Cu4O3 (space group I41/amd), neutral Cu vacancy (2-fold site), 28-atom cell, Cu-rich by PBEsol (remark: doubtful: it includes the strain energy of another functional's geometry) => ΔE_f 0.9 eV
fluorite-type cobalt disilicide (111) (space group Fm-3m, cubic), 15.3 Å film by PW91 (remark: doubtful: it includes the strain energy of another functional's geometry) => surface energy σ 1.4 J m-2
WMo2S6 (space group Cm, monoclinic), two-dimensional crystal, 2 layers by HSE06 => computed E_g 1.7 eV
ordered In0.4Ga0.4Al0.2P (010) (space group Imm2, orthorhombic), 4.0 Å film by PBEsol => computed direct gap E_g,dir 1.601 eV
Ag3Cu3Sn2 (space group Pm, monoclinic), neutral missing silver atom (VAg) (site 2 of 3), 32-atom cell, from the pure elements by PBEsol => ΔE_f 0.3 eV
ordered Ba0.5Ca0.5TiO3 (space group Amm2, orthorhombic), substitutional strontium on the barium site (SrBa), 1 in 4 by HSE06 => computed widest DOS gap near the Fermi level E_F 3.637 eV, computed HOMO-LUMO energy gap ΔE_HL 3.637 eV
LiAg (10-10) (space group R-3m, rhombohedral), 5.9 Å film by PBE => computed E_g 0.0 eV
alpha-quartz germanium oxide (0001) (space group P3_221, trigonal), 9.4 Å film by LDA => computed direct gap E_g,dir 2.979 eV [lab value: bulk GeO2 (hexagonal, quartz type, P3121): band gap = 6.6 eV]
GaAlN2 (space group Cm), neutral Ga vacancy (site 2 of 3), 24-atom cell, from the pure elements by PBEsol => ΔE_f 7.7 eV
L10 NiFe (110) (space group P4/mmm, tetragonal), 8.7 Å film by RPBE => work function φ 4.4 eV
γ-LiBO2, Zn substituting for B, 12.5% Zn by PBEsol => total spin magnetic moment of the cell 1 Bohr magnetons, largest local magnetic moment (spin contribution) 0.129 Bohr magnetons
WSeTe (space group P-3m1, trigonal), two-dimensional crystal, 2 layers by HSE06@PBE => electron affinity (EA) 3.0 eV
O3-potassium chromium disulfide (11-20), 3.6 Å film by r2SCAN => magnetic moment 0.8 Bohr magnetons per atom
bcc metallic lithium (110), 12.1 Å film by SevenNet-0 (machine-learned potential) => surface energy σ 0.3 J m-2
stishovite (SiO2) (space group P42/mnm), (100) surface, 4.2 Å film by PBEsol => computed E_g 4.7 eV [lab value: bulk SiO2 (P42/mnm): optical gap = 8.75 eV (single crystal, 290 K, optical absorption threshold)]
ordered Ta0.5Nb0.5N (space group Pmma, orthorhombic), substitutional lead on the niobium site (PbNb), 1 in 8 by PBE => DOS within ~0.4 eV of E_F 0.218 states/eV per atom
ordered Li2Se0.25S0.75 (space group Pm-3m, cubic) by LDA (VWN) => computed widest DOS gap near the Fermi level E_F 2.892 eV, computed HOMO-LUMO energy gap ΔE_HL 2.892 eV
BeZn2SSe2 (space group P3m1, trigonal) by r2SCAN => formation energy from the elements -0.9 eV atom⁻¹
fcc copper (311), 8.5 Å film by LDA => surface energy σ 2.1 J m-2 [lab value: Cu (fcc, Fm-3m): mean surface energy = 1.7 J/m²]
γ-Ge3N4 (space group Fd-3m), C substituting for N, 1 in 16 by HSE06+D3(BJ) => computed widest DOS gap near the Fermi level E_F 1.625 eV, computed HOMO-LUMO energy gap ΔE_HL 0.000 eV, total spin magnetic moment of the cell 0.999 Bohr magnetons, largest local magnetic moment (spin contribution) 0.304 Bohr magnetons
scheelite-type rubidium pertechnetate (001) (space group I4_1/a, tetragonal), 6.5 Å film by LDA => IP 7.7 eV
B3N2P (space group P3m1, trigonal) by r2SCAN => DOS within ~0.2 eV of E_F 0.047 states/eV per atom
Li4NCl (11-20) (space group R-3m, rhombohedral), 7.2 Å film by r2SCAN (remark: doubtful: it includes the strain energy of another functional's geometry) => surface energy σ 0.6 J m-2
CuO (space group P63mc) by LDA => cell length a 3.040 Å, lattice constant c 5.313 Å, D_calc 6.211 g/cm³, avg. NN distance r_NN 1.877 Å, min. internuclear distance 1.877 Å [lab value: CuO (tenorite, C2/c): density = 6.4 g/cm³]